ordered Zn0.5Hg0.5Se (P3m1)
functional: PBEsol
remark: without LO-TO splitting
maximum zone-center phonon frequency (no LO-TO splitting): 207 1/cm

B2 rhodium aluminide (Pm-3m), at 6 GPa
functional: PET-OMAD-S (machine-learned potential)
remark: without LO-TO splitting
maximum zone-center phonon frequency (no LO-TO splitting): 300 1/cm

B3 aluminum phosphide, +0.8% biaxial strain in the (110) plane
functional: LDA
remark: without LO-TO splitting
maximum zone-center phonon frequency (no LO-TO splitting): 440 1/cm
lab value: unstrained AlP (F-43m): zone-centre TO phonon 54.6 meV, or 440 cm⁻¹ (300 K)

hcp Ag (P63/mmc), +1% uniaxial strain along [1-100]
functional: revPBE
remark: without LO-TO splitting
maximum zone-center phonon frequency (no LO-TO splitting): 169 1/cm

ordered Cd0.75Hg0.25S (P-4m2)
functional: PBEsol
remark: without LO-TO splitting
maximum zone-center phonon frequency (no LO-TO splitting): 286 1/cm

rock-salt ZrC (Fm-3m), +3% biaxial strain in the (001) plane
functional: PET-OMAD-S (machine-learned potential)
remark: without LO-TO splitting
maximum zone-center phonon frequency (no LO-TO splitting): 453 1/cm
lab value: unstrained ZrC (Fm-3m): zone-centre TO phonon 13 THz (zone-centre optical mode, TO and LO not distinguished)

aluminum arsenide (AlAs)
functional: PBE
remark: without LO-TO splitting
maximum zone-center phonon frequency (no LO-TO splitting): 347 1/cm
lab value: highest zone-centre phonon 363 cm⁻¹ (zinc blende, Raman)

AlB2-type vanadium diboride, at 15 GPa
functional: PBEsol
remark: without LO-TO splitting
maximum zone-center phonon frequency (no LO-TO splitting): 999 1/cm

AlAgRuTa (I-4m2)
functional: PET-OMat-S (machine-learned potential)
remark: without LO-TO splitting
maximum zone-center phonon frequency (no LO-TO splitting): 269 1/cm

Ni2LuSi2 (I4/mmm)
functional: PBEsol
remark: without LO-TO splitting
maximum zone-center phonon frequency (no LO-TO splitting): 438 1/cm

half-Heusler SnAuSc (F-43m)
functional: PET-OMAD-S (machine-learned potential)
remark: without LO-TO splitting
maximum zone-center phonon frequency (no LO-TO splitting): 210 1/cm

CaF2-type cobalt disilicide, +1.5% uniaxial strain along [001], other dimensions held
functional: GFN1-xTB (tight binding)
remark: without LO-TO splitting
maximum zone-center phonon frequency (no LO-TO splitting): 326 1/cm